Simulation summary

Compound  Symmetry  System  Theory  Remark  Theoretical VBM–CBM gap [eV]  expt.
LaScAl₂  P4/mmm, tetragonal  (110) facet, film 10.0 angstroms in thickness  HSE06  -  0.00  -
Ti₄VGa₅  P4/mmm, tetragonal  (110) facet, film 7.7 angstroms in thickness  HSE06  -  0.00  -
Pu₂RuOsB₈  Amm2, orthorhombic  -  r2SCAN  not the ground state  0.00  -
Al₂AsSb  P3m1, trigonal  (112̄0) facet, film 6.3 angstroms in thickness  HSE12  -  1.47  -
ZrCrB  P4/nmm, tetragonal  (001) facet, film 6.7 angstroms in thickness  r2SCAN  -  0.00  -
Ir₈Rh₂Co  C2/m, monoclinic  (100) facet, film 13.2 angstroms in thickness  r2SCAN+rVV10  -  0.00  -
BaTiV₂O₈  C2/m, monoclinic  (110) facet, film 14.1 angstroms in thickness  LDA  -  0.92  -
MgPb2SSe2  Imm2  (010) surface, 8.8 Å film  rSCAN  -  1.02  -
CaRhGa₃  I4mm, tetragonal  (100) facet, film 10.5 angstroms in thickness  HSE06  -  0.00  -
Zr₄ZnGaC₂  P6̄m2, hexagonal  (112̄0) facet, film 4.9 angstroms in thickness  HSE06  -  0.00  -
RbAlS₂  C2/c, monoclinic  -  HSE06  -  4.38  -
Pb2SeTe  Pmn21  -  HSEsol  -  0.90  PbSe0.5Te0.5 (alloy, Fm-3m): band gap = 0.3 eV (300 K, optical gap)
Ba₂TiS₃Se  Immm, orthorhombic  (010) facet, film 9.8 angstroms in thickness  HSE06  -  1.26  -
rh-indium oxide  -  (0001) facet, film 4.9 angstroms in thickness  PBEsol  -  1.21  bulk In2O3 (rhombohedral (corundum-type), from the matched diffraction card and hexagonal indexing, R-3c): optical gap = 3.08 eV (powder, UV-visible absorption)
ZrMn2P2  I4/mmm  (100) surface, 7.6 Å film  r2SCAN-L  doubtful  0.00  -
Ag6Cu  R-3  -  LDA  -  0.00  -
PbCd₂STe₂  P3m1, trigonal  (112̄0) facet, film 7.0 angstroms in thickness  r2SCAN  -  1.82  -
BiSb₃SeTe₅  Pm, monoclinic  -  HSE06+D3  -  0.41  -
Na4InRh3Se8  R-3m  -  PBEsol  -  0.35  -
Au₆CuIn₂  P4₂/mnm, tetragonal  (100) facet, film 8.8 angstroms in thickness  HSE06  -  0.00  -
Fe₂Co₂Ni  I4mm, tetragonal  (100) facet, film 7.4 angstroms in thickness  PBEsol  -  0.00  -
KGeF₂Cl  P2₁/m, monoclinic  -  r2SCAN  -  3.97  -
Sr2CuGe2O7  P-421m  (100) surface, 8.3 Å film  r2SCAN  -  0.74  -
BeCd₃HgS₅  P1, triclinic  -  evGW0@r2SCAN  -  2.30  -